Computed values

Q: What does SevenNet-0+D3(BJ) (machine-learned potential) give for Cu2V4O11 (space group C2/m)?
A: The volume is 11.2 Å³ per atom.

Task: estimate the DFT-PBEsol result for Ru3Mo2 (space group P-3m1, No. 164) (at a pressure of 5 GPa).
Answer: volume 14.0 Å³ per atom

Q: What does PET-OMat-S (machine-learned potential) give for GaIn2As3 (space group Imm2, No. 44) (applied [001]–[100] shear of +2.25%)?
A: The energy relative to the unstrained cell is 1.600 meV/atom and the shear stress is 0.827 GPa.

Task: estimate the LAK result for CdMnPb2O4 (space group P4/mmm, No. 123).
Answer: net moment 0.00 μB per atom

Q: What does DFT-PBEsol give for lanthanum lutetium oxide (space group P3m1, No. 156)?
A: The lattice constant a is 3.729 Å, the lattice constant c is 5.855 Å, the density is 8.522 g/cm³ and the mean distance to the nearest neighbour is 2.255 Å.

Q: What does DFT-PBE give for PtCo5Ti4 (space group P4/mmm, No. 123) (+2% equibiaxial strain in (001))?
A: The strain normal to the (001) plane is -1.643 %.

Q: What does DFT (LDA) give for SiSn (space group Fm-3m)?
A: The density of states within about 0.2 eV of the Fermi level is 0.545 states/eV per atom and the mean Fermi velocity is 12.91 10⁵ m/s.

Q: What does HSE06@PBE give for Ta2LiRbO6 (space group Pmm2, No. 25) (ε_[100] = +1%, uniaxial)?
A: The theoretical smallest direct gap is 4.123 eV.

Q: What does PET-OMat-S (machine-learned potential) give for Pb6AgAu (space group R-3m, No. 166)?
A: The elastic constant C11 is 58.54 GPa, the elastic constant C12 is 48.89 GPa, the elastic constant C13 is 42.46 GPa, the elastic constant C33 is 47.33 GPa and the elastic constant C44 is 7.74 GPa.

Task: estimate the DFT-PBEsol result for Mo2TaHf (space group P4/mmm, No. 123).
Answer: volume 17.0 Å³ per atom

Task: estimate the rigid-ion Morse (force field) result for MgZn3O4 (space group I-42m) (+3% biaxial strain in the (100) plane).
Answer: lowest optical phonon at the zone centre (negative if imaginary) 156.2 cm⁻¹

Q: What does DFT-PBEsol give for Sn2Ba2Se3Te3 (space group P-6m2, No. 187)?
A: The density of states within about 0.2 eV of the Fermi level is 0.398 states/eV per atom.

Task: estimate the rigid-ion Morse (force field) result for TiZr2Ba3O9 (space group P4/mmm, No. 123) (ε_[110] = -0.5%, uniaxial).
Answer: energy relative to the unstrained cell 0.272 meV/atom and uniaxial stress, positive in tension -1.232 GPa

Q: What does DFT-PBE give for a 2D form of ReMoSe4 (+1.5% uniaxial strain along the shortest lattice vector)?
A: The density of states within about 0.2 eV of the Fermi level is 0.534 states/eV per atom, the energy relative to the unstrained cell is 1.643 meV/atom and the uniaxial stress, positive in tension is 1.128 N/m.

Q: What does PET-OMAD-S (machine-learned potential) give for SnMgLi (space group P63/mmc, No. 194)?
A: The volume is 21.6 Å³ per atom.

Q: What does PET-OMat-S (machine-learned potential) give for ZnPbSeTe (space group R3m, No. 160)?
A: The lowest optical phonon at the zone centre (negative if imaginary) is 22.83 cm⁻¹.

Q: What does DFT-HSE06 give for Ru2BiKO6 (space group Imm2, No. 44) (ε_[001] = -4.5%, uniaxial)?
A: The net moment is 0.40 μB per atom.

Task: estimate the DFT-PBEsol result for Nb3TaN4 (space group Pmm2, No. 25) (+3% equibiaxial strain in (001)).
Answer: lattice constant a 3.021 Å, lattice constant b 5.894 Å, lattice constant c 4.994 Å, density 9.631 g/cm³, mean distance to the nearest neighbour 2.225 Å and shortest distance from Ta to its first shell of neighbours 2.216 Å

Q: What does PET-MAD-S 1.6+D3(BJ) (machine-learned potential) give for GaInSSe (space group P-3m1, No. 164) (+3.6% equibiaxial strain in (0001))?
A: The energy relative to the unstrained cell is 19.23 meV/atom and the mean in-plane stress, positive in tension is 3.173 GPa.

Task: estimate the WC result for Pb2SiC (space group Cm) (remark: doubtful: it includes the strain energy of another functional's geometry).
Answer: energy of formation 0.64 eV per atom

In the lab, unstrained NiTiO3 (R-3) shows a volume of 10.08 Å³/atom (diffraction).
Q: What does PET-OMat-S (machine-learned potential) give for LiNbO3-type nickel(II) titanate (-2% equibiaxial strain in (0001))?
A: The volume is 10.2 Å³ per atom.

Task: estimate the rev-vdW-DF2 result for MoWS4 (space group P-6m2, No. 187).
Answer: volume 17.9 Å³ per atom

Q: What does DFT (LDA) give for AuIn2Sb3 (space group P-3m1, No. 164)?
A: The density of states within about 0.2 eV of the Fermi level is 0.550 states/eV per atom.

Q: What does DFT-PBEsol give for GeSi3O8 (space group C2) (+1% biaxial strain in the (001) plane)?
A: The volume is 15.1 Å³ per atom.

Task: estimate the DFT (LDA) result for Al3Cu3Pt2 (space group P-6m2, No. 187).
Answer: density of states within about 0.2 eV of the Fermi level 0.431 states/eV per atom

Task: estimate the DFT-PBE result for PdNiMn2 (space group P4/mmm, No. 123).
Answer: energy of formation -0.15 eV per atom

Experimentally, unstrained BN (hexagonal, P63/mmc) has a band gap of 6.4 eV (approximate).
Q: What does DFT (LDA) give for h-BN (space group P63/mmc) (-3% biaxial strain in the (0001) plane)?
A: The theoretical band gap is 3.57 eV.

Q: What does SevenNet-0 (machine-learned potential) give for ScYSi2O7 (space group C2, No. 5) (C2-ordered, unlike-pair fraction 100%)?
A: The volume is 12.5 Å³ per atom.

Q: What does SevenNet-l3i5 (machine-learned potential) give for Co2Ru (space group P-3m1, No. 164)?
A: The energy of formation is 0.12 eV per atom.

Q: What does PET-OMat-S (machine-learned potential) give for Al2PAs (space group Cm)?
A: The lowest optical phonon at the zone centre (negative if imaginary) is 75.37 cm⁻¹.

Task: estimate the DFT-PBEsol result for CoPt2ZrSi4 (space group Pm, No. 6).
Answer: density of states within about 0.2 eV of the Fermi level 0.355 states/eV per atom

Q: What does AM05 give for Al2Nb (space group Fddd, No. 70)?
A: The theoretical band gap is 0.00 eV.